Q: What does G₀W₀@r²SCAN give for CaIn₂P₂ (P6₃/mmc) (start: r²SCAN)?
A: The lowest direct r2SCAN+G0W0 bandgap is 1.35 eV and the ΔEg (direct minus fundamental, G0W0 from r²SCAN) is 0.07 eV.

Task: estimate the G₀W₀@r²SCAN result for rhombohedral CsGeCl₃.
Answer: lowest direct r2SCAN+G0W0 bandgap 3.37 eV and ΔEg (direct minus fundamental, G0W0 from r²SCAN) 0.00 eV

Task: estimate the G₀W₀@r²SCAN result for SrZnSnSe₄ (I222) (start: r²SCAN).
Answer: lowest direct r2SCAN+G0W0 bandgap 3.20 eV and ΔEg (direct minus fundamental, G0W0 from r²SCAN) 0.29 eV

Task: estimate the G₀W₀@r²SCAN result for double perovskite Sr₂InSbO₆ (start: r²SCAN).
Answer: lowest direct r2SCAN+G0W0 bandgap 4.19 eV and ΔEg (direct minus fundamental, G0W0 from r²SCAN) 0.05 eV
As measured, it has a band gap of 4.2 eV (powder, diffuse reflectance).

Q: What does G₀W₀@r²SCAN give for Ge2P2S6 (Pc) (start: r²SCAN)?
A: The lowest direct r2SCAN+G0W0 bandgap is 3.35 eV and the ΔEg (direct minus fundamental, G0W0 from r²SCAN) is 0.07 eV.